First-principles data

crystal  symmetry  case  observed  functional  remark  result
HfTa$_{2}$C$_{3}$  No. 65  -  -  PET-MAD-S 1.6 (machine-learned potential)  -  formation energy -0.87 eV per atom
WVCN  No. 10  -  -  DFT-PBE  doubtful: it includes the strain energy of another functional's geometry  formation energy -0.42 eV per atom
BaCaLuAsO$_{6}$  No. 131  ε$_{biax}$ = +2% in the (001) plane, all other strains zero  -  DFT-PBE  -  mean distance to the nearest neighbour 2.115 Å; shortest distance from As to its first shell of neighbours 1.863 Å; longest distance from As to its first shell of neighbours 1.908 Å
gamma-titanium monoaluminide  -  -  -  PET-OMat-S (machine-learned potential)  -  elastic constant C44 115.2 GPa
LuNaSSe  I41md  +0.5% uniaxial strain along [110]  -  PBE+D3  -  hole mass (harmonic mean over directions) 0.511 m_e; energy relative to the unstrained cell 0.222 meV/atom; uniaxial stress, positive in tension 0.537 GPa
W$_{4}$S$_{3}$Se$_{5}$  No. 156  uniaxial strain ε = +2.25% along [0001]  -  MACE-MPA-0+D3(BJ) (machine-learned potential)  -  volume 19.9 Å³ per atom
HfTiO4  P-4m2  at 12 GPa  -  DFT (LDA)  doubtful  electron effective mass 0.89 electron masses
rock-salt scandium mononitride  -  -  smallest direct gap = 2.1 eV (rock-salt)  MS2  -  computed smallest direct gap 1.239 eV
MoHfS$_{4}$  No. 65  -  -  DFT-PBEsol  -  density of states within about 0.2 eV of the Fermi level 0.723 states/eV per atom
low quartz (silicon dioxide)  -  (0001) biaxial strain, ε = -0.5%  -  Vashishta (force field)  -  energy relative to the unstrained cell 0.146 meV/atom; mean in-plane stress, positive in tension -0.377 GPa
AlBP$_{2}$  No. 156  (0001) biaxial strain, ε = -2%  -  DFT-PBE  -  hole mass (harmonic mean over directions) 0.436 m_e
SMoO6  P4/mmm  at 5 GPa  -  DFT-PBE  -  computed band gap 0.00 eV
TiSiC$_{2}$  No. 186  -  -  PET-OMat-S (machine-learned potential)  -  volume 11.9 Å³ per atom
CuZn2ScSe4  I-42m  on the lattice of CuZn2AlSe4  -  DFT-PBE  -  lowest optical phonon at the zone centre (negative if imaginary) 53.24 cm⁻¹
Ti$_{3}$Hf$_{2}$C$_{2}$N$_{3}$  No. 139  (001) biaxial strain, ε = +2.4%  -  optB86b-vdW  -  computed band gap 0.00 eV
Sb$_{2}$Al$_{3}$P$_{2}$As$_{3}$  No. 160  -  -  MACE-MPA-0 (machine-learned potential)  -  formation energy -0.14 eV per atom
cadmium(II) iodide (CdI$_{2}$)  -  ultrathin sheet  -  DFT (LDA)  doubtful  hole mass (harmonic mean over directions) 0.649 m_e
MoSe2  -  sheet, -1.5% biaxial strain in its plane  -  DFT-PBE  -  mean distance to the nearest neighbour 2.541 Å; height between the outermost atoms 3.768 Å; shortest distance from Se to its first shell of neighbours 2.510 Å; longest distance from Se to its first shell of neighbours 2.628 Å
BaSrZr$_{2}$O$_{6}$  No. 123  (001) biaxial strain, ε = +1.2%  -  DFT-PBEsol  doubtful  hole mass (harmonic mean over directions) 1.263 m_e
yttrium(III) oxide (Y$_{2}$O$_{3}$)  No. 191  starting from the P321 structure  Y2O3 (Ia-3): band gap = 5.6 eV (approximate)  DFT-PBE  -  computed smallest direct gap 2.205 eV
In4AlP5  Imm2  at 2 GPa  Al0.2In0.8P (P63mc): band gap = 1.8 eV (nanostructure, 300 K, broad cathodoluminescence peak assigned to the shell)  DFT-PBEsol  -  computed smallest direct gap 1.010 eV
ZrSi$_{3}$O$_{8}$  No. 143  uniaxial strain ε = +0.8% along [0001]  -  rigid-ion Morse (force field)  -  energy relative to the unstrained cell 0.577 meV/atom; uniaxial stress, positive in tension 1.230 GPa
NiFI  -  ultrathin sheet  -  WC  doubtful  work function 4.61 eV
TiNbO4  Cmmm  -2.25% uniaxial strain along [100]  -  DFT-r2SCAN  -  density of states within about 0.2 eV of the Fermi level 0.585 states/eV per atom; energy relative to the unstrained cell 8.389 meV/atom; uniaxial stress, positive in tension -10.85 GPa
LaMnSi$_{2}$  No. 63  ε$_{biax}$ = -3% in the (100) plane, all other strains zero  LaMnSi2 (Cmcm): net moment = 0.45 μB/atom (extrapolated to infinite field, at 4.2 K, by magnetic measurements, on a polycrystal)  DFT (LDA)  -  magnetic moment 0.38 μB per atom
monoclinic Sn₄SSeTe₂  P2/m, #10  -  -  DFT-PBE  -  bulk modulus 46 GPa
LaYAl2O6  R32  +3.6% uniaxial strain along [11-20]  -  DFT-PBEsol  without LO-TO splitting  highest zone-center phonon 734 cm⁻¹
MgSnSSe  No. 160  -  -  DFT-HSE06  -  computed smallest direct gap 1.148 eV
niobium monoarsenide (NbAs)  No. 109  -  -  SCAN  doubtful: it includes the strain energy of another functional's geometry  formation energy -0.76 eV per atom
HfTi2VSi4  Pmm2  -  -  WC  doubtful: it includes the strain energy of another functional's geometry  formation energy -0.48 eV per atom
W$_{3}$MoS$_{8}$  -  ultrathin sheet, in-plane uniaxial ε = -1%, ⊥ shortest lattice translation  -  DFT-PBEsol  -  ionization energy 5.78 eV
wurtzite magnesia  -  under uniaxial strain of +1.6% in the [11$\bar{2}$0] direction, other dimensions fixed  unstrained MgO (rocksalt, Fm-3m): highest zone-centre phonon = 396.5 cm⁻¹ (single crystal, 295 K, infrared reflectance)  DFT-PBEsol  without LO-TO splitting  highest zone-center phonon 514 cm⁻¹